* MgB2GeN4 in I-42m: hybrid DFT (HSE06) calculated energy band gap 4.49 eV
* Ba2SnO4 in Pbam: SevenNet-l3i5 (machine-learned potential) (remark: without LO-TO splitting) highest phonon wavenumber at q = 0 (without LO–TO splitting) 550 cm⁻¹
* MgCdSe2 in Cm, pressurized to 1 GPa: LDA+U volume per atom 25.9 Å³/atom
* Fr2Rb6Te3Se in Fmm2: MS0 ΔHf -1.11 eV/atom
* MgIr2In in P4/mmm: DFT (r2SCAN) density of states within about 0.2 eV of the Fermi energy 0.269 states/eV per atom, average Fermi velocity 9.095 10⁵ m/s, unscreened plasma energy averaged over polarisation directions 6.428 eV, unscreened plasma energy in the basal plane 6.392 eV, Drude plasma energy ħω_p along the c axis 6.501 eV, product of resistivity and electron mean free path, averaged over directions 11.69 10⁻¹⁶ Ω m²
* PbSi4C in Imm2, -3.6% [010] uniaxial strain: DFT (r2SCAN) volume per atom 18.9 Å³/atom
* Rb2Li2CaZnSe4 in C222, +1.12% shear, axes [010] and [001]: DFT (PBEsol) (remark: without LO-TO splitting) highest phonon wavenumber at q = 0 (without LO–TO splitting) 400 cm⁻¹
* CdZnHg2STe3 in Amm2, biaxial ε∥ = -1.6%, (001) plane: DFT (PBEsol) volume per atom 29.9 Å³/atom
* ScIn3AlN5 in R3m, +3% strain along the [1-100] axis, no transverse cell relaxation: DFT (PBEsol) energy difference ΔE with respect to the unstrained lattice 9.059 meV/atom, tension-positive uniaxial stress 6.679 GPa
* TaNb3PN3 in Cm: DFT-LDA density of states within about 0.2 eV of the Fermi energy 0.064 states/eV per atom
* CsTlCu2Br2Cl2 in C2: DFT (r2SCAN) ΔHf -1.07 eV/atom
* HfRuAl2 in F-43m: DFT-LDA volume per atom 15.1 Å³/atom
* Mg2AuAg in Fm-3m: HSEsol density of states within about 0.2 eV of the Fermi energy 0.238 states/eV per atom, average Fermi velocity 14.44 10⁵ m/s
* Y3NiGa3Si2 in P-62m: hybrid DFT (HSE06) ΔHf -0.77 eV/atom
* GaAl4N2As3 in R3m, biaxial ε∥ = -0.75%, (0001) plane: DFT (r2SCAN) density of states within about 0.2 eV of the Fermi energy 0.042 states/eV per atom, energy difference ΔE with respect to the unstrained lattice 1.250 meV/atom, mean in-plane normal stress in the tension-positive convention -1.526 GPa
* Ga3AlAsSb3 in Pmm2, biaxial ε∥ = -2.4%, (100) plane: DFT (r2SCAN) energy difference ΔE with respect to the unstrained lattice 12.87 meV/atom, mean in-plane normal stress in the tension-positive convention -3.216 GPa
* Au in R-3m: DFT (r2SCAN) density of states within about 0.2 eV of the Fermi energy 0.279 states/eV per atom, average Fermi velocity 13.63 10⁵ m/s, Hill-averaged shear modulus GH 21.52 GPa, Young's modulus E in the Hill approximation 61.68 GPa, Poisson's ratio νH in the Hill approximation 0.433, aggregate compressional wave velocity VP 3.130 km s⁻¹; vs measured: Au (Fm-3m): shear modulus 27.8 GPa (298 K), Poisson's ratio 0.44 (293 K), longitudinal speed of sound 3.24 km/s (293 K, hard drawn); Au (fcc, Fm-3m): Young's modulus 81 GPa
* ScAlN2 in P4/mmm, biaxial ε∥ = +1.2%, (001) plane: DFT (r2SCAN) energy difference ΔE with respect to the unstrained lattice 3.773 meV/atom, mean in-plane normal stress in the tension-positive convention 5.139 GPa
* Y3ScGe4 in Cm: DFT-LDA density of states within about 0.4 eV of the Fermi energy 0.535 states/eV per atom
* PbGe2Si5 in P3m1: PET-OMat-S (machine-learned potential) volume per atom 23.4 Å³/atom
* KNaRb2Se2 in P4mm: SevenNet-l3i5 (machine-learned potential) volume per atom 37.0 Å³/atom
* Ti3In in P4/mmm: SCAN (remark: doubtful: it includes the strain energy of another functional's geometry) ΔHf -0.17 eV/atom
* Bi2O2Se in Immm: vdW-DF3-opt2 volume per atom 22.7 Å³/atom; vs measured: Bi2O2Se (I4/mmm): volume 18.49 Å³/atom (diffraction)
* Ti2Mn2Ru in R-3m: DFT (PBEsol) (remark: without LO-TO splitting) highest phonon wavenumber at q = 0 (without LO–TO splitting) 303 cm⁻¹
* Ag3Ga in Pm-3m: hybrid DFT (HSE06) lowest Γ-point phonon frequency excluding acoustic modes (imaginary reported as negative) 85.99 cm⁻¹
* MgCdZnO3 in P3m1, biaxial ε∥ = -1.5%, (0001) plane: PBEsol+U volume per atom 13.0 Å³/atom
* LaNaSeTe in R-3m: DFT (r2SCAN) ΔHf -1.79 eV/atom
* BeSiP2 in I-42d: PET-OMAD-S (machine-learned potential) bulk elastic modulus 93 GPa
* InGaSSe2 in Cc: PET-MAD-S 1.6 (machine-learned potential) volume per atom 26.4 Å³/atom
* HfTiN2O in I4mm, biaxial ε∥ = +1.6%, (110) plane: DFT (r2SCAN) static dielectric constant κ 26.2
* Nb3Mo2WRu3Ni3 in P-1: hybrid DFT (HSE06) ΔHf -0.08 eV/atom
* HfInSn in Cmcm: hybrid DFT (HSE06) (remark: doubtful: the k-mesh, or the interpolation on it, may be too coarse) density of states within about 0.2 eV of the Fermi energy 0.413 states/eV per atom